Calculated properties

Within r²SCAN, InAl7As7P (space group Cm) ((100)-plane biaxial strain: -3%) is found to have an average volume per atom of 22 Å³/atom. Within GGA-PBEsol, barium magnesium tetrafluoride (space group Cmcm) (under uniaxial strain of +2% in the [010] direction) is found to have an average volume per atom of 14 Å³/atom. In experiments on unstrained BaMgF4 (Cmc21), the volume is 14.53 Å³/atom (250 K, diffraction).